DFT results

## Ruddlesden-Popper barium orthostannate, (001) in-plane biaxial strain of -1.2%
vdW-DF-C09 results
volume: 16.3 Å³ per atom
lab value: unstrained Ba2SnO4 (I4/mmm): volume 16.17 Å³/atom (diffraction)

## copper(I) fluoride (CuF) [#186]
r²SCAN results
energy relative to the I4/mmm structure: -66.17 meV/atom

## IrNiCu2 [Pmm2]
GGA-PBE results
formation energy: 0.08 eV per atom

## O6 Re1 W1, isolated sheet
GGA-PBE results
remark: doubtful
density of states within about 0.2 eV of the Fermi level: 0.285 states/eV per atom

## fluorite-type cobalt disilicide, +1% [111] uniaxial strain
GFN1-xTB (tight binding) results
energy relative to the unstrained cell: 0.565 meV/atom
uniaxial stress, positive in tension: 1.364 GPa

## La1 Mn4 Sn2 [#140]
GGA-PBE results
formation energy: 0.00 eV per atom

## 1T-titanium ditelluride [#164], (0001) in-plane biaxial strain of +3%
r2SCAN+rVV10 results
remark: without LO-TO splitting
highest zone-center phonon: 254 cm⁻¹

## Mo1 O4 Zr1 [#4], +1.5% [001] uniaxial strain
PET-OMAD-S (machine-learned potential) results
energy relative to the unstrained cell: 1.304 meV/atom
uniaxial stress, positive in tension: 2.733 GPa

## LaAgTi2O6 [P4/mmm]
SCAN results
remark: doubtful
electron effective mass: 0.69 electron masses

## Bi3 Sb1 Te6 [#160], -1.5% (0001) biaxial strain, out-of-plane dimension fixed
HSE03 results
calculated smallest direct gap: 0.561 eV

## Ge1 Si3 [#156]
DFT-LDA results
remark: without LO-TO splitting
highest zone-center phonon: 503 cm⁻¹
lab value: Si0.75Ge0.25 (diamond-type random alloy, Fd-3m): highest zone-centre phonon 502 cm⁻¹ (film, 300 K, Raman scattering)

## Ge4 Ni1 Pd3 [#6], (001) in-plane biaxial strain of -1.2%
GGA-PBEsol results
density of states within about 0.2 eV of the Fermi level: 0.300 states/eV per atom
energy relative to the unstrained cell: 2.930 meV/atom
mean in-plane stress, positive in tension: -2.470 GPa

## Mg2AsI [P3m1], -2.25% biaxial strain in the (10-10) plane
r²SCAN results
calculated band gap: 2.08 eV

## Ga1 In1 N2 [#156], (0001) in-plane biaxial strain of +1.5%
GFN1-xTB (tight binding) results
volume: 15.3 Å³ per atom

## CdHgSTe [P3m1], +1% uniaxial strain along [0001]
GGA-PBE results
lowest optical phonon at the zone centre (negative if imaginary): 23.99 cm⁻¹

## chromium diantimonide (CrSb2) [#34], -1.2% [010] uniaxial strain
CHGNet 0.3.0 (machine-learned potential) results
volume: 22.7 Å³ per atom
lab value: unstrained CrSb2 (Pnnm): volume 22.59 Å³/atom (diffraction)

## InGa2P3 [I-4m2]
GGA-PBEsol results
hole mass (harmonic mean over directions): 0.180 m_e

## Hg1 Mg1 O4 Zn2 [#156]
GGA-PBE results
lowest optical phonon at the zone centre (negative if imaginary): 26.79 cm⁻¹

## Nb1 P2 Ta1 [#166]
GGA-PBE results
resistivity times mean free path, ρλ (in the basal plane): 5.972 10⁻¹⁶ Ω m²
resistivity times mean free path, ρλ (along c): 6.076 10⁻¹⁶ Ω m²

## zinc blende iron mononitride [#216], (001) in-plane biaxial strain of -2.4%
GGA-PBEsol results
density: 6.395 g/cm³
mean distance to the nearest neighbour: 1.807 Å
shortest distance from Fe to its first shell of neighbours: 1.807 Å
longest distance from Fe to its first shell of neighbours: 1.807 Å
strain normal to the (001) plane: 3.740 %

## tetragonal WSi2 [I4/mmm], -1.5% biaxial strain in the (100) plane
PET-OMat-S (machine-learned potential) results
lowest optical phonon at the zone centre (negative if imaginary): 259.9 cm⁻¹

## CdGe2SiS5 [Cm]
GGA-PBEsol results
calculated band gap: 0.17 eV

## Al1 N5 Sc3 Y1 [#8], (010) in-plane biaxial strain of -0.5%
SCAN results
calculated band gap: 0.78 eV

## NaLi3S2 [Fd-3m]
GGA-PBE results
calculated smallest direct gap: 3.352 eV

## Ag1 Mn1 O2 [#63]
GGA-PBEsol results
magnetic moment: 0.99 μB per atom

## C1 N1 Ti2 [#166], (0001) in-plane biaxial strain of +1.5%
PET-OMat-S (machine-learned potential) results
volume: 10.1 Å³ per atom

## tungsten disulfide (WS2) [#194], (0001) in-plane biaxial strain of -1.2%
GW (G0W0@PBE) results
calculated band gap: 1.39 eV
lab value: unstrained WS2 (P63/mmc): band gap 1.4 eV (indirect, bulk)

## silica (SiO2) [#119], (100) in-plane biaxial strain of +1.5%
GGA-PBEsol results
electron effective mass: 0.63 electron masses
lab value: SiO2 (amorphous): electron mass 0.5 m_e (film, tunnelling effective mass, thermally grown thin oxide, Fowler-Nordheim tunnelling)

## Nd2Li3Ag [R-3m], +1% uniaxial strain along [0001]
PET-OMat-S (machine-learned potential) results
energy relative to the unstrained cell: 0.272 meV/atom
uniaxial stress, positive in tension: 0.336 GPa

## Cu1 Ru1 Ta1 Ti1 [#216], under 6 GPa pressure
GGA-PBE results
lowest optical phonon at the zone centre (negative if imaginary): 130.2 cm⁻¹

## zinc blende aluminum nitride, +1% [001] uniaxial strain
PBE0+D4 results
calculated band gap: 5.22 eV
lab value: unstrained AlN (zinc blende, F-43m): band gap 5.34 eV (indirect)

## Ag1 Au2 Sn1 [#187], (0001) in-plane biaxial strain of +0.8%
r²SCAN results
strain normal to the (0001) plane: -0.860 %